Computed values

Cu1 Fe1 O1 Se1 (P3m1, no. 156) by PET-OMat-S (machine-learned potential) (remark: not the ground state) => mean atomic volume 17 A^3/atom
Al1 Bi1 In1 Sb1 (R3m, no. 160) by GGA-PBE => mean atomic volume 35 A^3/atom
β-Si3N4 by SevenNet-l3i5 (machine-learned potential) => mean atomic volume 11 A^3/atom; vs measured: volume 10.39 Å³/atom (200 K, diffraction)
Al2 Ga1 O12 P3 (C2, no. 5) by GGA-PBE => mean atomic volume 14 A^3/atom
zincblende FeN (F-43m, no. 216) by GGA-PBE (remark: doubtful) => mean atomic volume 10 A^3/atom; vs measured: volume 9.99 Å³/atom (diffraction)
Al1 As3 In5 P3 (Pm, no. 6) by GGA-PBEsol => mean atomic volume 26 A^3/atom
Ge1 N8 Si2 Zr3 (Pm, no. 6) by GGA-PBEsol => mean atomic volume 14 A^3/atom
CuAu-ordered AlGaN2 by DFT-LDA => mean atomic volume 11 A^3/atom
Pt-Co-Cu-Ni compound PtCoCuNi5 (I212121, no. 24) by GGA-PBE => mean atomic volume 12 A^3/atom
C40 VSi2 (P6422) by MACE-MPA-0 (machine-learned potential) => mean atomic volume 13 A^3/atom; vs measured: volume 12.82 Å³/atom (diffraction)
Mn-Co-Pb compound MnCoPb (P63/mmc, no. 194) by GGA-PBE => mean atomic volume 16 A^3/atom
O4 Si1 Sn1 (P-421m, no. 113) by GGA-PBE => mean atomic volume 10 A^3/atom